Computed values

Compound; Symmetry; Case; Functional; Result; observed
trirutile-type F6Li2Ti; -; under 6 GPa; SOGGA; computed smallest direct gap 4.571 eV; -
indium telluride (In7Te10); R32; (0001)-plane biaxial strain: -0.75%; r2SCANh; computed smallest direct gap 1.907 eV; -
O2Si; P2_1; +4.5% [100]/[010] shear strain; DD-PBE0; computed smallest direct gap 10.29 eV; unstrained O2Si (P42/mnm): optical gap 8.75 eV (single crystal, 290 K, optical absorption threshold)
Sr2AgAuO4; C2/m; -; MS2; computed smallest direct gap 1.956 eV; -
PtSSi; Pca2_1; -; GLLB-SC; computed smallest direct gap 2.304 eV; -
KOP2RbSc2; I4mm; with the lattice vectors of RbKSc2As2O; HSE06; computed smallest direct gap 0.837 eV; -
Nb-Os-Sn compound Nb2Os3Sn2; R3m; -; HSE06; computed smallest direct gap 1.477 eV; -
Al3As5Ga4P2; Imm2; -; r2SCAN; computed smallest direct gap 1.670 eV; -
alpha-BaCu2Se2; -; (001)-plane biaxial strain: +3%; GW (G0W0 from r2SCAN); "computed smallest direct gap 1.124 eV; median energy of the optical transitions 4.458 eV"; unstrained BaCu2Se2 (Pnma): band gap 1.8 eV (powder, 295 K, diffuse reflectance)
lanthanum scandium aluminum oxide (LaScAl2O6); P4/mmm; +1.5% [100]/[001] shear strain; B3LYP; computed smallest direct gap 3.997 eV; -
In2PbCl2Br2; C2/m; +2.4% biaxial strain in the (001) plane; DD-r2SCANH; computed smallest direct gap 3.007 eV; -
C10H8Br2Fe; P2_1; under 2 GPa; rVV10; computed smallest direct gap 2.651 eV; -
ordered Sn0.5GeSi1.5N4; Pm; -; SCAN; computed smallest direct gap 2.961 eV; -
ordered Cs2Cd0.5Zn0.5Ge; C2/m; -; revM06; computed smallest direct gap 1.914 eV; -
wurtzite-derived beta-CuGaO2; -; uniaxially strained by -2.4% along [001]; mBJ; computed smallest direct gap 0.432 eV; unstrained CuGaO2 (Pna21): band gap 1.47 eV (powder, diffuse reflectance absorption edge)
ordered SnMgS0.5Se1.5; P3m1; -; SCAN0; computed smallest direct gap 2.632 eV; -